With DFT-PBEsol, we obtain for monoclinic InB₅N₃Sb₃ (space group C2, No. 5) (remark: doubtful: it includes the strain energy of another functional's geometry) a formation energy of 0.19 eV/atom.

With PET-OMat-S (machine-learned potential), we obtain for cubic BaTiO₃ (P = 3 GPa) a V/N of 12.9 Å^3/atom. When BaTiO3 (Pm-3m) at ambient pressure is measured, the volume is 12.89 Å³/atom (diffraction).

Calculations on hexagonal Ag₂Ga (space group P6̄2m, No. 189) (P = 1.5 GPa) with DFT-PBEsol yield a cell parameter a of 7.594 Å, a unit-cell parameter c of 2.890 Å, a calculated density of 9.853 g/cc, an avg. NN distance r_NN of 2.694 Å, a shortest Ag–neighbor distance in the first coordination shell of 2.651 Å and a longest Ag bond length in the first coordination shell of 2.940 Å.

Calculations on monoclinic Pt₄SiGe₃ (space group Pm, No. 6) with DFT-PBEsol (remark: doubtful: it includes the strain energy of another functional's geometry) yield a formation energy of -0.31 eV/atom.

Calculations on Hg2CuTi-type Ti₂CoSi with WC yield a largest local spin magnetic moment μ_spin of 1.346 μ_B.

With DFT-PBE, we obtain for AlN (P = 9 GPa) a direction-averaged hole mass m_h (harmonic mean) of 0.674 m₀.

With AM05, we obtain for hexagonal SiGe (space group P6̄m2, No. 187) a V/N of 21.3 Å^3/atom.

Calculations on tetragonal SnPbO₂ (space group P4mm, No. 99) (-4.5% biaxial strain parallel to (001)) with r2SCAN+rVV10 (remark: without LO-TO splitting) yield an ω_max(Γ) of 537 1/cm.

With DFT (LDA), we obtain for tetragonal AlSiGeTaO₈ (space group I4̄m2, No. 119) (+1% equibiaxial strain in (001), other strain components zero) a CBM effective mass of 0.95 m₀.

With PET-OMat-S (machine-learned potential), we obtain for rhombohedral AuInSSe (space group R3m, No. 160) a V/N of 21.4 Å^3/atom.

Calculations on rhombohedral GaSb₃As₄ (space group R3m, No. 160) with DFT-PBE yield a calculated density of 4.324 g/cc, an avg. NN distance r_NN of 2.637 Å, a cell parameter a of 3.943 Å, a unit-cell parameter c of 62.86 Å and an avg. NN distance at the Sb site (4 neighbors) of 3.023 Å.

With DFT-r2SCAN, we obtain for a sheet of ZrSe2 an electron affinity χ of 5.11 eV.

With DFT-PBE, we obtain for Cs2Al2SO3 (space group R-3m) (+0.75% biaxial strain in the (0001) plane) a cell parameter a of 5.882 Å, a unit-cell parameter c of 16.97 Å, a calculated density of 3.917 g/cc, an avg. NN distance r_NN of 2.266 Å, a shortest S–neighbor distance in the first coordination shell of 2.368 Å and a longest S bond length in the first coordination shell of 2.368 Å.

With PBE+D3(BJ), we obtain for 3R-WS₂ (under uniaxial strain of +0.8% in the [112̄0] direction) a mean lateral strain ε_lat of -0.166 %.

Calculations on tetragonal SnGeS₄ (space group I4̄, No. 82) (under uniaxial strain of +1.6% in the [100] direction) with DFT-PBEsol yield a V/N of 25.7 Å^3/atom.

Calculations on tetragonal PdAgCu₂ (space group P4/mmm, No. 123) with DFT-PBEsol yield a V/N of 13.5 Å^3/atom.

Calculations on Ni2GeO4F2 (space group Pnma) with DFT-PBEsol yield a V/N of 10.2 Å^3/atom.

With DFT-HSE06, we obtain for trigonal Sc₂Ge₂Te₅ (space group P3̄m1, No. 164) a calculated E_g of 1.03 eV.

Calculations on orthorhombic B₃NAs₂ (space group Imm2, No. 44) with GFN1-xTB (tight binding) yield a V/N of 10.5 Å^3/atom.

Calculations on CaZn2S2Se (space group P3m1) with DFT-PBEsol yield a direction-averaged hole mass m_h (harmonic mean) of 0.460 m₀.

Calculations on Janus SnSSe (space group P3m1) with PET-MAD-S 1.6+D3(BJ) (machine-learned potential) yield an elastic stiffness coefficient c44 of 10.40 GPa.

With MACE-MPA-0 (machine-learned potential), we obtain for orthorhombic FeAg (space group Cmmm, No. 65) a V/N of 15.2 Å^3/atom.

Calculations on Mn2FeCo3Ni6 (space group Pmm2) with MACE-MPA-0 (machine-learned potential) (remark: without LO-TO splitting) yield an ω_max(Γ) of 259 1/cm.

Calculations on Na4IrO4 (space group I4/m) (at 5 GPa) with DFT-PBEsol (remark: without LO-TO splitting) yield an ω_max(Γ) of 732 1/cm.

Calculations on CsCl-type GaRu with PW91 yield a bulk modulus B of 202 GPa.

Calculations on trigonal NaLi₂H₃ (space group P3̄m1, No. 164) with MACE-MPA-0 (machine-learned potential) yield a V/N of 10.0 Å^3/atom.

With mBJ, we obtain for MgSiAs2O8 (space group Amm2) (+1% uniaxial strain along [010]) (remark: doubtful) a direction-averaged hole mass m_h (harmonic mean) of 3.528 m₀.

Calculations on WSi2O6 (space group C222) with DFT-PBEsol yield a formation energy of -2.32 eV/atom.

Calculations on cubic MgTiO₃ (space group Pm3̄m, No. 221) with DFT-PBEsol yield a V/N of 11.0 Å^3/atom. In experiments on MgTiO3 (R-3), the volume is 10.25 Å³/atom (diffraction).

With DFT-PBEsol, we obtain for monoclinic La₂MnSnO₆ (space group C2/m, No. 12) (under uniaxial strain of +2% in the [100] direction) a V/N of 13.4 Å^3/atom.

Calculations on trigonal TaWMo₂P₄ (space group P3m1, No. 156) with DFT-PBE yield a DOS within ~0.2 eV of E_F of 0.798 states/eV per atom.

Calculations on CdHgSeTe (space group P3m1) (-1% biaxial strain in the (0001) plane) with PBE+D3(BJ) yield an energy relative to the unstrained structure of 1.430 meV atom⁻¹ and an average in-plane stress (tensile positive) of -0.706 GPa.